First-principles data

| Crystal | Symmetry | Case | Theory | Remark | ω_max(Γ) [1/cm] | experiment |
|---|---|---|---|---|---|---|
| cubic Laves phase Ir2Ca | - | - | PET-OMAD-S (machine-learned potential) | without LO-TO splitting | 229 | - |
| Bi3Al2In | P3m1, no. 156 | - | BLYP+D3 | without LO-TO splitting | 282 | - |
| ordered Hg0.25Zn0.75S | Pm, no. 6 | under biaxial strain of +3% in the (010) plane, other dimensions fixed | Stillinger-Weber (force field) | without LO-TO splitting | 432 | - |
| BaAlGe | P-6m2 | - | r²SCAN | without LO-TO splitting | 342 | - |
| hexagonal-diamond Ge | P6_3/mmc, no. 194 | under an applied pressure of 3 GPa | optB88-vdW | without LO-TO splitting | 289 | Ge (4-layer polytype, P63/mmc) at ambient pressure: highest zone-centre phonon = 299 cm⁻¹ (powder, Raman) |
| K2TaBiO6 | P4/mmm | - | r²SCAN | without LO-TO splitting | 712 | - |
| ordered KCd0.5Zn0.5As | P-6m2, no. 187 | - | GGA-PBEsol | without LO-TO splitting | 223 | - |
| PtTiSi | F-43m, no. 216 | uniaxially strained by -1% along [001] | GGA-PBE | without LO-TO splitting | 290 | - |
| Ir2MgO4 | Fd-3m, no. 227 | (001) biaxial strain, ε = +3% | GGA-PBE | without LO-TO splitting | 535 | - |
| 3C-SiC | - | - | GGA-PBE | without LO-TO splitting | 775 | highest zone-centre phonon = 797.5 cm⁻¹ (3C (zinc blende), 292 K, FTIR reflectance) |
| InGaN2 | P3m1 | +1.5% uniaxial strain along [1-100], other dimensions held | GFN1-xTB (tight binding) | without LO-TO splitting | 457 | - |
| rutile TiO2 | P4_2/mnm, no. 136 | uniaxially strained by -1% along [001] | GGA-PBE | without LO-TO splitting | 771 | unstrained TiO2 (P42/mnm): highest zone-centre phonon = 828 cm⁻¹ (300 K, polarised Raman) |